formula, symmetry, case, experimental value, functional, remark, result
Mg14CdZnO16, P4/mmm, -, -, HSE06, -, calculated band gap 4.56 eV
LaPd₂Pb, Fm3̄m, -, -, r²SCAN, -, mass per unit volume 10.53 g/cm^3; energy above the convex hull of competing phases 91 meV atom⁻¹; crystal binding energy relative to isolated atoms 4.42 eV/atom; total DOS at the Fermi energy 0.75 per eV per atom
ordered Mg₀.₇₅Zn₁.₂₅PtO₄, P2/m, -, -, "the study of doping limits (r2SCAN, against HSE06's band edges)", -, n-type doping limit (E_CBM − EF) 0.65 eV; E_pin(p-type) − E_VBM 0.72 eV; doping limit (lesser of n-type and p-type) 0.65 eV
Tl₂YScTe₄, R3̄m, -, -, r2SCAN+rVV10, -, ΔEf -1.16 eV/atom
ZnGaAlO₄, Imma, "neutral Vac_O, O-rich", -, r²SCAN, -, defect formation energy 5.52 eV
ScZrW₃C₅, Pmn2₁, -, -, r²SCAN, -, ΔEf -0.44 eV/atom
ordered Mg₀.₅Zn₀.₅O, Pmc2₁, Li_Mg, -, "the study of a defect (r2SCAN, along one configuration coordinate)", -, HR factor of the defect 15.3; room-temperature spectral width of the acceptor emission 0.56 eV
ordered inverse spinel magnesium indium oxide, P4₁22, -, -, r²SCAN, -, K0 155 GPa
high-temperature clinoenstatite (MgSiO3), C2/c, -, "MgSiO3 (Pbca): electronic permittivity 2.69 (along b, 60 K, polarised infrared reflectance)", r²SCAN, -, high-frequency dielectric constant ε∞ (r2SCAN) 2.68
Sr₅PtSe₄, R3̄m, -, -, HSE06, -, calculated minimum direct band gap 2.42 eV; bandgap calculated with spin–orbit coupling (SOC) 2.00 eV
ZrTi₄WO₁₃, C2/m, -, -, r2SCAN+rVV10, -, rigidity modulus 57 GPa; Young's modulus 150 GPa
ScFe₄B, P6/mmm, -, -, r²SCAN, -, ΔEf -0.18 eV/atom
cadmium metastannate (CdSnO₃), R3c, (011̄2)-oriented surface, -, r²SCAN, may be polar, surface energy 1.40 J/m²
Th5Be4Ga2Si5, P-6m2, -, -, r²SCAN, -, ΔEf -0.61 eV/atom
AgZn2GaO4, I-42m, -, -, HSE06, -, average volume per atom 12.7 Å³ per atom
Sr₃Ti₄O₁₁, Cmmm, -, -, HSE06, -, calculated minimum direct band gap 3.46 eV